First-principles data

formula  space group  case  functional  remark  result  lab value
InBiTe  Pnma, #62  -  PET-OMat-S (machine-learned potential)  doubtful: it relaxed to a cell whose proportions differ from the given one's by over 8%  min. optical phonon freq. at Γ (imag. as negative) 22.49 1/cm  -
cubic perovskite PbSnO3  -  -  RS-DDH  -  calculated smallest valence-to-conduction band gap at the same k-point 4.197 eV; median energy of optical excitations 7.617 eV  PbSnO3 (Fd-3m): band gap = 2.8 eV (powder, UV-vis diffuse reflectance)
ilmenite-type MgGeO3  R-3  -0.5% uniaxial strain along [1-100]  r2SCAN  -  mean atomic volume 9.7 Å³/atom  unstrained MgGeO3 (R-3): volume = 9.67 Å³/atom (diffraction)
Ga2Al2PSb3  P1, #1  P1 order with 50% unlike pairs  PET-OMAD-S+D3(BJ) (machine-learned potential)  -  ΔE vs. C2 order -0.079 meV/atom  -
UNi2Ge2  I4/mmm  +2% biaxial strain in the (100) plane  SCAN+rVV10  -  total magnetic moment per atom 0.00 Bohr magnetons per atom  -
SrSnO3  Imma, #74  +1% biaxial strain in the (100) plane  mBJ  doubtful  hole conductivity effective mass (directional harmonic mean) 1.886 m_e  -
VPt4Si5  P3m1, #156  +1.6% biaxial strain in the (0001) plane  PET-OMat-S (machine-learned potential)  -  E(ε) − E(0) 6.483 meV/atom; mean in-plane normal stress in the tension-positive convention 3.823 GPa  -
Fe2PdMn6  C2/m, #12  -  PBEsol+DMFT  not the ground state  maximum long-time d-shell magnetic moment in the paramagnetic phase 1.753 μ_B; largest instantaneous d-shell moment m_inst 2.632 μ_B; QP mass enhancement 2.558  -
In4GaB2Sb7  Imm2  -  PBEsol  -  calculated E_gap 0.00 eV  -
MnZn2WO6  P1, #1  spins up-up-down  HSE06  -  largest local spin magnetic moment μ_spin 4.508 μ_B; relative total energy (ferromagnetic start = 0) -7.381 meV per Mn atom  -
BaV2SnO6  P4/mmm, #123  -  r2SCAN  -  power reflection coefficient at 589 nm 18.62 %; refractive index at 589 nm 2.445; imaginary part of the refractive index at 589 nm 0.386; refractive index at 193 nm 2.079; imaginary part of the refractive index at 193 nm 1.662  -
HfTiAg10  I4/mmm  +1% uniaxial strain along [001]  r2SCAN  -  cell length a 4.122 Å; unit-cell parameter c 24.82 Å; mass per unit volume 10.28 g/cm3; mean nearest-neighbour distance 2.903 Å; minimum distance from Ag to its nearest neighbors 2.893 Å; longest Ag bond length in the first coordination shell 2.953 Å  -